In the lab, unstrained BaSiN2 (Cmce) shows an optical gap of 4.1 eV (roughly, at an unstated temperature).
Task: estimate the BLYP result for tetragonal BaSiN2 (I-42d) (+2.4% equibiaxial strain in (110)).
Answer: computed energy gap 2.2 eV

Task: estimate the HSE06 hybrid DFT result for tetragonal Ga4CO4 (I-4) (+1.5% strain applied along the [110] axis).
Answer: computed energy gap 3.5 eV

Task: estimate the HSE06 hybrid DFT result for tetragonal NaTlS (P4/nmm).
Answer: computed energy gap 1.9 eV

Q: What does BEEF-vdW give for orthorhombic AlVNb (Imma)?
A: The computed energy gap is 0.0 eV.

Q: What does HSE06 hybrid DFT give for rhombohedral AgLi4Cl5 (R-3m)?
A: The computed energy gap is 4.8 eV.

Task: estimate the r2SCAN meta-GGA result for hexagonal NbNaS2 (P-6m2).
Answer: computed energy gap 0.7 eV

Task: estimate the HSE06 hybrid DFT result for In2SnS (R-3m).
Answer: computed energy gap 0.0 eV

Q: What does HSE06 hybrid DFT give for Y3SiC (Pm-3m)?
A: The computed energy gap is 0.0 eV.

Task: estimate the DD-r2SCANH result for Cs2PbZn2Se3S (Cm).
Answer: computed energy gap 2.6 eV

Q: What does SG4 give for cubic perovskite CsYbCl3 (Pm-3m) (+2.4% uniaxial strain along [110], other dimensions held) (remark: 4f levels left out)?
A: The computed energy gap is 5.4 eV.

Task: estimate the HSEsol result for hexagonal La2Cu2GeGa (P-6m2).
Answer: computed energy gap 0.0 eV

Task: estimate the HSE06 hybrid DFT result for tetragonal PtNi3Fe2 (P4/mmm) (remark: doubtful: it relaxed to a cell whose proportions differ from the given one's by over 8%).
Answer: computed energy gap 0.0 eV

Task: estimate the HISS result for NbNiCu2 (P4mm) (on the lattice of MoNiCu2).
Answer: computed energy gap 0.0 eV

In the lab, unstrained Ti (P63/mmc) shows a band gap of 0 eV (a metal, no gap).
Task: estimate the HSE06 hybrid DFT result for hexagonal close-packed titanium (+2.4% equibiaxial strain in (10-10)).
Answer: computed energy gap 0.0 eV

Q: What does HSE12s give for hexagonal Al2CuRu (P63mc)?
A: The computed energy gap is 0.0 eV.

Q: What does DFT-LDA give for ScAlSi (I4/mmm)?
A: The computed energy gap is 0.0 eV.

Task: estimate the DFT-LDA result for orthorhombic Cu3La4Ge (Pmm2).
Answer: computed energy gap 0.0 eV

Task: estimate the WC result for orthorhombic Mo4WNb (Cmm2).
Answer: computed energy gap 0.0 eV

Task: estimate the DFT-LDA result for trigonal HfSeTe (P3m1) (P = 1.5 GPa).
Answer: computed energy gap 0.0 eV

Q: What does PBEsol+DMFT give for Fe3CoMn2 (P4/mmm) (at 2.5 GPa)?
A: The computed energy gap is 0.0 eV.

Task: estimate the SCAN result for hexagonal Sc2TeS (P63/mmc) (under biaxial strain of -3.6% in the (0001) plane, other dimensions fixed).
Answer: computed energy gap 0.0 eV

Q: What does DSH give for hexagonal Sr3Na3AsSb2 (P-62m) (P = 4.5 GPa)?
A: The computed energy gap is 1.9 eV.

Q: What does DFT-LDA give for ZnMoN2 (P63/mmc) (+0.75% biaxial strain in the (10-10) plane)?
A: The computed energy gap is 0.2 eV.

Task: estimate the r2SCAN meta-GGA result for rhombohedral NiInF6 (R-3) (-1.5% strain applied along the [0001] axis).
Answer: computed energy gap 0.9 eV

In experiments on unstrained Ga2S3 (Cc), the band gap is 2.8 eV.
Q: What does B1WC give for orthorhombic gallium sesquisulfide (Imm2) (under biaxial strain of +1% in the (001) plane, other dimensions fixed)?
A: The computed energy gap is 2.5 eV.

Task: estimate the vdW-DF-cx result for orthorhombic Ca2C3 (Pnnm).
Answer: computed energy gap 1.5 eV

Task: estimate the HSE06 hybrid DFT result for cubic AlYF6 (Fm-3m).
Answer: computed energy gap 9.6 eV

Q: What does LAK give for Al3NAs2 (I-4m2) (at 4 GPa)?
A: The computed energy gap is 0.9 eV.

Task: estimate the DFT (PBEsol) result for cubic GaNi4Lu (F-43m).
Answer: computed energy gap 0.0 eV

Q: What does r2SCANh give for HfTiRuPtSb2 (Cc)?
A: The computed energy gap is 1.6 eV.

Q: What does HSE06 hybrid DFT give for rhombohedral lanthanum orthoferrite (P = 5 GPa) (remark: doubtful)?
A: The computed energy gap is 1.7 eV.

Task: estimate the r2SCAN meta-GGA result for trigonal IrAgLi2Cl6 (P-3m1).
Answer: computed energy gap 2.2 eV